formula, symmetry, case, experiment, theory, remark, result
RbLiWO4, I-4, -, -, MACE-MPA-0 (machine-learned potential), -, shear modulus (Hill average) 13.12 GPa; Young's modulus (Hill average) 34.56 GPa; elastic constant C11 55.41 GPa; elastic constant C12 21.85 GPa; elastic constant C13 25.72 GPa; elastic constant C33 33.67 GPa
PbCd3SnTe5, "Cm, No. 8", -, -, DFT (PBEsol), -, energy of formation -0.29 eV/atom
Cs3Rb2AuSb2, "R-3m, No. 166", -, -, HSE06 hybrid DFT, -, bulk modulus 15 GPa
La3Pt3InSn2, "Amm2, No. 38", -, -, BEEF-vdW, -, volume 24.6 Å³/atom
Sr3InGaSn2, "Imm2, No. 44", -, -, r2SCAN meta-GGA, -, density of states within about 0.4 eV of the Fermi level 0.291 states/eV per atom
NiCN2, "Cmcm, No. 63", "As-on-N substitution (As(N)), 1 out of 16", -, PBEsol+DMFT, -, largest lasting moment of a d shell in the paramagnet 1.729 μB; largest instantaneous moment of a d shell 1.813 μB
L12 Co3Pd(111) surface, -, 8.3 Å thin film, -, v2-sregTM, -, density of states within about 0.2 eV of the Fermi level 0.906 states/eV per atom; spin polarisation near the Fermi level -70.84 %; largest spin moment on one atom 1.933 μB
NdSBr, "P21/c, No. 14", -, volume 27.81 Å³/atom (diffraction), MACE-MPA-0 (machine-learned potential), -, volume 28.9 Å³/atom
Ba3SrPt3(11-20) surface, "R-3, No. 148", 9.3 Å thin film, -, r2SCAN+SOC, -, density of states within about 0.2 eV of the Fermi level 0.514 states/eV per atom
Ag2Al(100) surface, "P4/nmm, No. 129", 4.3 Å thin film, -, HSE06 hybrid DFT, doubtful, density of states within about 0.2 eV of the Fermi level 0.261 states/eV per atom
CsRbS2, Imm2, -, -, HSE06 hybrid DFT, -, theoretical band gap 2.78 eV
MnGaSn, I4/mmm, "(001) surface, 12.2 Å film", -, PET-OMat-S (machine-learned potential), -, surface energy 0.56 J/m2
BaGaAl, P-6m2, "(11-20) surface, 17.7 Å film", -, DFT (PBEsol), -, surface energy 0.91 J/m2
Y2ZnIn(110) surface, "P4/mmm, No. 123", 10.1 Å thin film, -, DFT (PBEsol), -, work function 3.69 eV
ZnSn2, "Fm-3m, No. 225", "Cu-on-Zn substitution (Cu(Zn)), 1 out of 8", -, BEEF-vdW, doubtful, density of states within about 0.4 eV of the Fermi level 0.363 states/eV per atom
SrCa5Ag6, "P2/m, No. 10", "neutral Ag-site vacancy (V(Ag)) (next to 6 Ag, 6 Ca and 2 Sr), vs. pure elements, 24 atoms/cell", -, optB88-vdW, doubtful: it includes the strain energy of another functional's geometry, defect formation energy 0.86 eV